Hg3Sn2S2Te3 (R3m) was studied in DFT-PBEsol, where its V/N equals 25.5 Å3/atom.

Within DFT-PBEsol, In5PAs4 (Imm2) (+2.25% biaxial strain in the (100) plane) is found to have a V/N of 28.3 Å3/atom.

Within vdW-DF2, Ir2RhS8 (P-1) is found to have a V/N of 18.9 Å3/atom.

uranium trisilicide (Pm-3m) was studied in DFT-PBEsol, where its V/N equals 15.8 Å3/atom. Experimentally, it has a volume of 16.36 Å³/atom (diffraction).

Within DFT (LDA), Cu5Hg2Al (I4/mmm) is found to have a V/N of 13.5 Å3/atom.

sodium titanium disulfide (P-3m1) (at 15 GPa) was studied in AM05, where its V/N equals 15.2 Å3/atom. Experimentally, NaTiS2 (R-3m) at ambient pressure has a volume of 17.87 Å³/atom (diffraction).

niobium phosphide (I4_1md) was studied in rev-vdW-DF2, where its V/N equals 16.1 Å3/atom.

Cd3MnS3Se (Amm2) was studied in DFT-PBEsol, where its V/N equals 24.6 Å3/atom.

Within DFT-PBEsol, 2H-cuprous chromite (-0.75% biaxial strain in the (0001) plane) is found to have a V/N of 10.6 Å3/atom. Experimentally, unstrained CuCrO2 (P63/mmc) has a volume of 10.92 Å³/atom (diffraction).

TiMoNbO6 (P-31c) was studied in DFT-PBEsol (remark: not the ground state), where its V/N equals 10.9 Å3/atom.

Mg5Pt6Al (Immm) was studied in r2SCAN+rVV10, where its V/N equals 15.1 Å3/atom.

Within PET-MAD-S 1.6+D3(BJ) (machine-learned potential), C12H4F4Br2O2 (P-1) is found to have a V/N of 12.9 Å3/atom.

ZrMoS4 (C2/m) was studied in DFT (LDA), where its V/N equals 18.3 Å3/atom.

Within DFT-r2SCAN, Rb2AgP (Cmcm) is found to have a V/N of 31.3 Å3/atom.

Within PET-MAD-S 1.6 (machine-learned potential), SrLi6F8 (R-3) is found to have a V/N of 10.5 Å3/atom.

Within DFT-r2SCAN, Pb4Si7C (Pm) is found to have a V/N of 23.6 Å3/atom.